{"compound": "Ti₇In₄", "space_group": "R-3m", "method": "DFT-PBEsol", "remark": "doubtful", "max. atomic spin moment ms [Bohr magnetons]": 0.112}
{"compound": "D023 MnPd3", "space_group": "I4/mmm", "system": "-1% biaxial strain in the (100) plane", "observed": "unstrained MnPd3 (I4/mmm): a = 3.913, c = 15.496 Å (diffraction)", "method": "DFT-r2SCAN", "c [angstrom]": 15.44, "density [g/cm^3]": 10.45, "average nearest-neighbor distance [angstrom]": 2.734, "shortest bond length from Mn to its first coordination sphere [angstrom]": 2.725, "longest center-to-vertex distance in the Mn coordination polyhedron [angstrom]": 2.787, "lattice strain Δd/d0 of the (100) planes [%]": 1.382}
{"compound": "Ir₅Pd", "space_group": "Cmmm", "method": "SevenNet-l3i5 (machine-learned potential)", "formation enthalpy [eV atom⁻¹]": 0.06}
{"compound": "CoPtPd₂Si₄", "space_group": "Pm", "method": "DFT-PBEsol", "volume per atom [Å3/atom]": 13.8}
{"compound": "NaCrHfTe₄", "space_group": "Cm", "system": "NM calculation", "method": "DFT-r2SCAN", "energy difference ΔE relative to the ferromagnetically initialised solution [meV per Cr atom]": 2134}
{"compound": "indium(I) selenide", "space_group": "P6₃/mmc", "system": "at 4 gigapascals", "method": "BEEF-vdW", "theoretical bandgap energy [eV]": 0.00}
{"compound": "C₉H₅N", "space_group": "P-1", "system": "at 1 gigapascals", "method": "HISS", "theoretical Eg^dir [eV]": 4.201}
{"compound": "LaIr₂SnSi", "space_group": "I4mm", "system": "lattice parameters set to LaIr₂GeSi values", "method": "AM05", "near-Fermi-level density of states (DOS, window half-width ≈ 0.2 eV) [states/eV per atom]": 0.385}
{"compound": "Ba₂NiAg₃Si₂", "space_group": "P3m1", "method": "DFT-PBEsol", "near-Fermi-level density of states (DOS, window half-width ≈ 0.2 eV) [states/eV per atom]": 0.443, "arithmetic mean of the Voigt and Reuss shear moduli [GPa]": 23.69, "modulus of elasticity (Hill average) [GPa]": 62.66, "c11 [GPa]": 115.6, "c12 [GPa]": 51.26, "c13 [GPa]": 29.86}
{"compound": "BaFe2Ga5", "space_group": "Immm", "method": "DFT-r2SCAN", "longitudinal sound velocity vl (polycrystalline) [km s⁻¹]": 4.008, "polycrystalline transverse sound velocity [km s⁻¹]": 2.296, "Debye temperature ΘD from the average sound velocity [K]": 283.8}
{"compound": "Ba₂LuWO₆", "space_group": "P4/mmm", "system": "uniaxial strain ε = +1% along [100]", "method": "MVS", "near-Fermi-level density of states (DOS, window half-width ≈ 0.2 eV) [states/eV per atom]": 0.122}
{"compound": "AgBC4N4", "space_group": "P-43m", "system": "-1.6% uniaxial strain along [001]", "method": "DFT-PBEsol", "remark": "doubtful", "orientationally averaged effective hole mass (harmonic average) [m₀]": 3.884}
{"compound": "KCuBi₂O₂Se₂", "space_group": "P-4m2", "method": "MACE-MPA-0 (machine-learned potential)", "formation enthalpy [eV atom⁻¹]": -0.65}
{"compound": "CuRu₄Ni₃", "space_group": "P2/m", "method": "DFT-HSE06", "remark": "without LO-TO splitting", "highest Γ-point phonon frequency [cm^-1]": 261}
{"compound": "ilmenite zinc metastannate", "method": "DFT-r2SCAN", "median optical excitation energy [eV]": 9.107}
{"compound": "Sc₂PbZrO₆", "space_group": "R3", "method": "BLYP", "theoretical Eg^dir [eV]": 3.287}
{"compound": "C₁₂H₁₀CuN₁₂", "space_group": "P-1", "system": "(001) biaxial strain, ε = +1.5%", "observed": "unstrained C12H10CuN12 (P-1): volume 10.92 Å³/atom (293 K, diffraction)", "method": "r²SCAN+D3(BJ)", "volume per atom [Å3/atom]": 10.6}
{"compound": "SnSi₃O₈", "space_group": "Immm", "system": "uniaxial strain ε = -2.25% along [100]", "method": "rigid-ion Morse (force field)", "strain energy per atom [meV per atom]": 6.229, "uniaxial stress (tension positive) [GPa]": -9.856}
{"compound": "Fe₃N₂", "space_group": "I4/mmm", "system": "ferromagnetically ordered", "method": "DFT-PBEsol", "near-Fermi-level density of states (DOS, window half-width ≈ 0.4 eV) [states/eV per atom]": 0.940, "spin polarisation in the vicinity of the Fermi level [%]": -34.40, "max. atomic spin moment ms [Bohr magnetons]": 2.127}
{"compound": "Ca2Ni3CuSnSi", "space_group": "P3m1", "method": "DFT-r2SCAN", "volume per atom [Å3/atom]": 18.6}
{"compound": "YAu₂SnAl", "space_group": "P4/nmm", "method": "DFT-r2SCAN", "remark": "doubtful", "spectral reflectance at 589 nm [%]": 47.65, "optical constant k at λ = 589 nm": 2.631}
{"compound": "Ga₄B₃N₇", "space_group": "R3", "method": "MACE-MPA-0 (machine-learned potential)", "arithmetic mean of the Voigt and Reuss shear moduli [GPa]": 127.5, "modulus of elasticity (Hill average) [GPa]": 319.7, "c11 [GPa]": 408.2, "c12 [GPa]": 130.1, "c13 [GPa]": 95.04, "c33 [GPa]": 492.9}
{"compound": "BaZnSi", "space_group": "P63/mmc", "observed": "volume 26.90 Å³/atom (diffraction)", "method": "DFT-PBEsol", "volume per atom [Å3/atom]": 25.9}
{"compound": "krypton", "space_group": "Fm-3m", "observed": "Kr (solid, Fm-3m): band gap 11.6 eV (single crystal)", "method": "PBEsol+D3(BJ)", "theoretical Eg^dir [eV]": 7.155}
{"compound": "NiRh2Ti3", "space_group": "P-3m1", "method": "optB88-vdW", "near-Fermi-level density of states (DOS, window half-width ≈ 0.2 eV) [states/eV per atom]": 1.252}
{"compound": "Cd₇STe₆", "space_group": "R3m", "system": "(0001) biaxial strain, ε = -0.5%", "method": "DFT-r2SCAN", "strain energy per atom [meV per atom]": 0.524, "⟨σ∥⟩ (tension positive) [GPa]": -0.370}
{"compound": "Ta₂Mo₃C₂N₃", "space_group": "P3m1", "method": "DFT-r2SCAN", "near-Fermi-level density of states (DOS, window half-width ≈ 0.2 eV) [states/eV per atom]": 0.191}
{"compound": "As₂SeSBr₂", "space_group": "Pm", "method": "DFT-PBEsol", "remark": "doubtful", "me* [m₀]": 0.27}
{"compound": "TlGaF6", "space_group": "R-3", "system": "+1.5% biaxial strain in the (0001) plane", "method": "DFT-PBEsol", "remark": "doubtful", "orientationally averaged effective hole mass (harmonic average) [m₀]": 2.864}
{"compound": "C₁₀H₁₂Br₂CuN₄O₂", "space_group": "P-1", "system": "at 1 gigapascals", "method": "Hartree-Fock", "max. atomic spin moment ms [Bohr magnetons]": 0.892}
{"compound": "Co₂NiSn", "space_group": "P4/mmm", "system": "lattice parameters set to Co₂NiGa values", "method": "HSEsol", "theoretical bandgap energy [eV]": 0.00}
{"compound": "InScN₂", "space_group": "P3m1", "method": "revM06", "remark": "doubtful: it includes the strain energy of another functional's geometry", "energy relative to the P-3m1 ordering with 50% unlike pairs [meV per atom]": 10.75}